* GaGeSbSe (P3m1): r2SCAN+rVV10 shifted to the HSE06 gap index of refraction at 589 nm for light polarized perpendicular to the c-axis 4.01, index of refraction along c at a wavelength of 589 nm 3.99
* TlLiPo (#129): r2SCAN+rVV10 shifted to the HSE06 gap index of refraction at 589 nm for light polarized perpendicular to the c-axis 4.87, index of refraction along c at a wavelength of 589 nm 5.24
* MgAs2Se4 (#166): r2SCAN+rVV10 shifted to the HSE06 gap index of refraction at 589 nm for light polarized perpendicular to the c-axis 5.77, index of refraction along c at a wavelength of 589 nm 4.48
* Pb2ZrTiO6 (Cc): r2SCAN shifted to the HSE06 gap refractive index at 589 nm in a direction 31° from the a axis 2.39, n at 589 nm along the indicatrix axis 32° from the crystallographic c axis 2.47, n (E ∥ b, λ = 589 nm) 2.49 [experiment: PbZr0.5Ti0.5O3 (alloy, P4mm): refractive index 2.54 (film, ellipsometry at 633 nm)]
* AuBiS2 (#1): r2SCAN+rVV10 shifted to the HSE06 gap refractive index at 589 nm in a direction 38° from the a axis 3.97, index of refraction at 589 nm along a principal axis tilted 49° from b 4.03, n at 589 nm along the indicatrix axis 50° from the crystallographic c axis 4.17
* PdMnTl2Br6 (#12): r2SCAN+U+rVV10 shifted to the HSE06 gap refractive index at 589 nm in a direction 23° from the a axis 2.35, n at 589 nm along the indicatrix axis 29° from the crystallographic c axis 2.75, n (E ∥ b, λ = 589 nm) 3.00
* Sr2SBr2 (#164): r2SCAN+rVV10 shifted to the HSE06 gap index of refraction at 589 nm for light polarized perpendicular to the c-axis 1.91, index of refraction along c at a wavelength of 589 nm 1.89
* Sn4CaSe5 (#71): r2SCAN shifted to the HSE06 gap + spin-orbit coupling refractive index at 589 nm for light polarized along a 4.55, n (E ∥ b, λ = 589 nm) 4.94, index of refraction along c at a wavelength of 589 nm 4.98
* RhAuS2 (#13): r2SCAN shifted to the HSE06 gap refractive index at 589 nm in a direction 36° from the a axis 4.18, n (E ∥ b, λ = 589 nm) 4.50, n at 589 nm along the indicatrix axis 45° from the crystallographic c axis 5.20
* MnAg2GeS4 (#121): r2SCAN shifted to the HSE06 gap index of refraction at 589 nm for light polarized perpendicular to the c-axis 2.74, index of refraction along c at a wavelength of 589 nm 2.84
* Y6CrO12 (R-3): r2SCAN shifted to the HSE06 gap index of refraction at 589 nm for light polarized perpendicular to the c-axis 2.89, index of refraction along c at a wavelength of 589 nm 2.61
* Rb2HfO4H2 (#12): r2SCAN shifted to the HSE06 gap index of refraction at 589 nm approximately perpendicular to the bc-plane 1.69, n (E ∥ b, λ = 589 nm) 1.71, n at 589 nm along the indicatrix axis 4° from the crystallographic c axis 1.80
* GaAgGeSe4 (#82): r2SCAN+rVV10 shifted to the HSE06 gap index of refraction at 589 nm for light polarized perpendicular to the c-axis 3.00, index of refraction along c at a wavelength of 589 nm 2.95
* EuCs2Br4 (#139): r2SCAN+rVV10 shifted to the HSE06 gap index of refraction at 589 nm for light polarized perpendicular to the c-axis 1.68, index of refraction along c at a wavelength of 589 nm 1.66
* PuSc2K2S6 (#12): r2SCAN+rVV10 shifted to the HSE06 gap refractive index n for 589 nm light polarised normal to (001) 2.16, refractive index at 589 nm in a direction 30° from the a axis 2.52, index of refraction at 589 nm along a principal axis tilted 30° from b 2.74
* Cu2OF2 (#70): r2SCAN shifted to the HSE06 gap refractive index at 589 nm for light polarized along a 1.61, n (E ∥ b, λ = 589 nm) 1.80, index of refraction along c at a wavelength of 589 nm 1.80